Simulation summary

We ran HLE17 on Sb substituting for Te (site 6 of 7) in Mg2Cd5Te7 (R3m) (1 in 21) (remark: doubtful: the moment doesn't fit the electron count, so bands are partly filled on this k-mesh) and found that its net μ_spin per cell is 0.556 μB and its maximum local spin moment is 0.134 μB.
When cubic Sc6Si2C (Fm-3m) is calculated with OFR2, the electronic DOS in a window of about ±0.2 eV centered on the Fermi energy is 0.995 states/eV per atom.
When a neutral Te vacancy (next to 4 Cd) in Cd3Hg2Se2Te3 (Cm) (30-atom cell) is calculated with HSE06, the theoretical widest gap in the density of states around EF is 1.416 eV and the theoretical energy gap between occupied and unoccupied states is 1.416 eV.
When the (100) surface of Ca2Pd2Ga (C2/c) (4.8 Å film) is calculated with HSE06, the theoretical bandgap energy is 0.00 eV.
We ran HSE06 on tetragonal Sc5IrZn4(101) (P4/mmm) (film thickness 12.8 Å) and found that its theoretical bandgap energy is 0.00 eV.
We ran r2SCAN+D4 on orthorhombic Hg5Se3Te2(100) (Imm2) (film thickness 8.9 Å) (remark: doubtful: the cells may differ in a second way, such as a distortion that only some of them made, so their differences needn't come from the stated change) and found that its electron affinity is 4.43 eV.
When orthorhombic SrSnS2(100) (Pmn21) (film thickness 8.3 Å) is calculated with PBEsol, the ionization potential (IP) is 4.46 eV.
We ran AM05 on the point defect N_i[0] in monoclinic Hf8CN7 (P2/m) (32 atoms/cell) and found that its electronic DOS in a window of about ±0.4 eV centered on the Fermi energy is 0.219 states/eV per atom.
We ran PBEsol on trigonal BiGaTeO6(11-20) (P312) (film thickness 5.2 Å) and found that its E_surf is 1.04 J/m^2.
We ran PBEsol on tetragonal K2NaSbO4 (I-4) and found that its Hill-averaged shear modulus GH is 7.66 GPa, its Young's modulus E in the Hill approximation is 21.03 GPa, its elastic stiffness c11 is 73.19 GPa, its elastic stiffness c12 is 17.16 GPa and its elastic stiffness c13 is 30.08 GPa.
When the point defect Zn_Cd[0] in hexagonal MgCdZnO3 (P63mc) (48 atoms/cell) is calculated with r2SCAN+rVV10, the theoretical widest gap in the density of states around EF is 1.029 eV and the theoretical energy gap between occupied and unoccupied states is 1.029 eV.
We ran BEEF-vdW on tetragonal FeIr2Rh(100) (I-4m2) (film thickness 7.5 Å) and found that its work function is 5.22 eV.
We ran LDA on the point defect Va_Sb[0] in trigonal La2Pt2SbP (P3m1) (relative to the pure elements, supercell of 24 atoms) (remark: doubtful: it includes the strain energy of another functional's geometry) and found that its formation energy E_f is 2.79 eV.
We ran SOGGA on orthorhombic Pd2Ni(001) (Immm) (film thickness 12.2 Å) and found that its work function is 4.64 eV.
When triclinic BaAgF5 (P-1) is calculated with r2SCAN+D3(BJ)-ATM (remark: doubtful), the hole effective mass (harmonic mean over directions) is 6.977 m_e.
We ran TASK on the (010) surface of CrGa2Sb2 (Ibam) (11.7 Å film) and found that its electronic DOS in a window of about ±0.2 eV centered on the Fermi energy is 0.229 states/eV per atom and its maximum local spin moment is 3.444 μB.
We ran PBEsol on hexagonal PdNi5(10-10) (P-62m) (film thickness 7.5 Å) and found that its average distance from each atom to its closest neighbor is 2.387 Å, its slab thickness between the outermost nuclei is 6.046 Å and its shortest interatomic contact is 2.344 Å.
When the (001) surface of SrBiAs (Cmcm) (6.5 Å film) is calculated with r²SCAN (remark: doubtful), the electronic DOS in a window of about ±0.2 eV centered on the Fermi energy is 0.670 states/eV per atom.
We ran PET-OMAD-S (machine-learned potential) on Ba8Sr6Ir (R-3) and found that its elastic stiffness c44 is 5.72 GPa, its Voigt-Reuss-Hill Poisson ratio ν_VRH is 0.216, its longitudinal wave velocity of the polycrystalline aggregate is 2.218 km s⁻¹, its transverse sound velocity vt of the polycrystalline aggregate is 1.335 km s⁻¹ and its Debye temperature (elastic) is 116.6 K.
We ran HSE06 on the point defect Va_Mg[0] (site 2 of 4) in tetragonal Mg9In2Sn (P4/mmm) (24 atoms/cell) and found that its electronic DOS in a window of about ±0.4 eV centered on the Fermi energy is 0.365 states/eV per atom.
When monoclinic SrMg5Sn2O (Cm) is calculated with sX-LDA, the theoretical bandgap energy is 0.00 eV.
We ran PET-OMat-S (machine-learned potential) on AlGa2B3N6 (P31m) and found that its Hill-averaged shear modulus GH is 124.3 GPa, its Young's modulus E in the Hill approximation is 316.4 GPa, its highest zone-center phonon frequency of the computed cell is 1025 cm-1, its excess enthalpy over a mechanical mixture of P3m1 AlBN2 and P3m1 GaBN2 is -0.834 meV/atom, its Voigt-Reuss-Hill Poisson ratio ν_VRH is 0.273 and its calculated Vickers hardness (empirical relation) is 18.77 GPa.
When IrSnTe4 (C2/m) is calculated with PET-MAD-S 1.6 (machine-learned potential), the E_form is -0.25 eV per atom.
We ran PBEsol on the (100) surface of UBiTe (P4/nmm) (8.7 Å film) and found that its average distance from each atom to its closest neighbor is 3.069 Å, its slab thickness between the outermost nuclei is 6.931 Å and its shortest interatomic contact is 3.002 Å.
When Na2ZrF6 (P-31m) is calculated with DD-r2SCANH, the theoretical widest gap in the density of states around EF is 13.59 eV and the theoretical energy gap between occupied and unoccupied states is 13.59 eV.
We ran r²SCAN on the point defect Zr_Hf in monoclinic hafnium tritelluride (P21/m) (on 1 of 8 sublattice sites) (remark: doubtful: it includes the strain energy of another functional's geometry) and found that its substitutional energy is -0.42 eV.
We ran HSE06 on CaCl2-type platinum(IV) oxide(100) (film thickness 13.4 Å) and found that its theoretical bandgap energy is 0.15 eV. Experiment gives PtO2 (P-3m1) a band gap of 1.8 eV (nanostructure, quoted from Jin et al.).
We ran r2SCAN+rVV10 on Zn substituting for In in Sc4InSe6 (P21/m) (1 in 4) and found that its electronic DOS in a window of about ±0.4 eV centered on the Fermi energy is 0.334 states/eV per atom.
We ran r²SCAN on tetragonal MgY2Sc (P4/mmm) and found that its electronic DOS in a window of about ±0.2 eV centered on the Fermi energy is 1.492 states/eV per atom and its mean Fermi velocity ⟨vF⟩ is 1.640 10⁵ m/s.
When vanadium on the niobium site in cubic Nb3Au (Pm-3n) (16.7% V doping) is calculated with PBEsol+DMFT, the max. long-lived d moment (PM state) is 1.079 μB and the maximum equal-time d-shell moment is 2.148 μB.
We ran HSE06 on rhombohedral Pd3Ge4(11-20) (R-3m) (film thickness 7.9 Å) and found that its theoretical bandgap energy is 0.00 eV.
When the point defect Va_Te[0] (site 3 of 4) in hexagonal Th7Te12 (P-6) (38 atoms/cell) is calculated with r²SCAN, the electronic DOS in a window of about ±0.4 eV centered on the Fermi energy is 0.436 states/eV per atom.